Calculations on a neutral selenium monovacancy in a sheet of tungsten diselenide (36-atom cell, W-rich) with SevenNet-0 (machine-learned potential) yield a formation energy of 1.44 eV.
With DFT-PBE, we obtain for the (101) surface of L10 NiFe [P4/mmm] (8.2 Å film) a magnetic moment of 1.70 μB per atom.
With DFT (r2SCAN), we obtain for a neutral sulfur monovacancy (site 3 of 3) in LiTi<sub>3</sub>S<sub>6</sub> [P-3m1] (40-atom cell, from the pure elements) (remark: doubtful: it includes the strain energy of another functional's geometry) a formation energy of 3.69 eV.
Calculations on Al2GaInP3As [Pm] with DFT-PBEsol yield a density of 3.810 g/cm³, a mean distance to the nearest neighbour of 2.396 Å, a lattice constant a of 6.888 Å, a lattice constant b of 3.970 Å, a lattice constant c of 13.15 Å and a β of the conventional cell of 99.84 °.
Calculations on chalcopyrite-type zinc tin antimonide(110) surface (4.4 Å film) with DFT (r2SCAN) yield a calculated smallest direct gap of 0.997 eV. Experiment gives bulk ZnSnSb2 (I-42d) a band gap of 0.4 eV.
Calculations on InGaSc<sub>2</sub>O<sub>6</sub> [Cm] with DFT-PBE yield a density of 4.999 g/cm³, a mean distance to the nearest neighbour of 2.013 Å, a lattice constant a of 11.50 Å, a lattice constant b of 3.195 Å, a lattice constant c of 6.950 Å and a β of the conventional cell of 105.6 °.
Calculations on a 2D sheet of ZrPtS<sub>2</sub>Se<sub>2</sub> [Pm] (2 layers) with r²SCAN+D3(BJ) yield a calculated band gap of 0.63 eV.
With PET-MAD-S 1.6 (machine-learned potential), we obtain for a neutral zinc monovacancy (site 2 of 4) in CdZn<sub>2</sub>S<sub>3</sub> [P3m1] (36-atom cell, from the pure elements) a formation energy of 4.63 eV.
Calculations on SnGeSeTe [R3m] with MACE-MPA-0 (machine-learned potential) yield a bulk modulus of 28 GPa.
With DFT-PBE, we obtain for a 2D sheet of 1T-hafnium disulfide (4 layers) an ionization energy of 6.49 eV.
Calculations on the (100) surface of VTiO4 [Cmmm] (6.5 Å film) with DFT (LDA) yield a density of states within about 0.2 eV of the Fermi level of 0.241 states/eV per atom, a spin polarisation near the Fermi level of 91.77 % and a largest spin moment on one atom of 1.054 μB.
Calculations on InGa<sub>4</sub>AlN<sub>6</sub>(010) surface [Cm] (4.9 Å film) with r²SCAN+D3(BJ)-ATM yield a calculated smallest direct gap of 1.604 eV.
Calculations on niobium at the tungsten position (site 2 of 4) in W<sub>2</sub>SeTe<sub>3</sub> [Pm] (25% Nb) with PBE+D3(BJ) yield a density of states within about 0.4 eV of the Fermi level of 0.366 states/eV per atom.
With PBE+D3, we obtain for the (100) surface of Mg2SnSiN4 [I-4] (7.1 Å film) (remark: doubtful: it includes the strain energy of another functional's geometry) a surface energy of 3.08 J/m².
With hybrid DFT (HSE06), we obtain for bismuth at the germanium position in manganese metagermanate ilmenite (1 in 8) a calculated widest gap near the Fermi level of 2.267 eV, a calculated gap between filled and empty levels of 0.498 eV, a net spin moment of the cell of 1 μB and a largest spin moment on one atom of 4.545 μB.
With DFT-PBEsol, we obtain for the (0001) surface of hcp Ag [P63/mmc] (7.1 Å film) a density of states within about 0.2 eV of the Fermi level of 0.299 states/eV per atom.